DFT results

tetragonal HfCoNiSi2 [I-4m2]; PBE; density of states within about 0.2 eV of the Fermi energy: 0.596 states/eV per atom; spin polarization near the Fermi level: 2.12 %; largest on-site spin moment: 0.503 μB
bcc chromium; CHGNet 0.3.0 (machine-learned potential); volume: 11.7 A^3/atom; vs measured: volume = 11.99 Å³/atom (diffraction)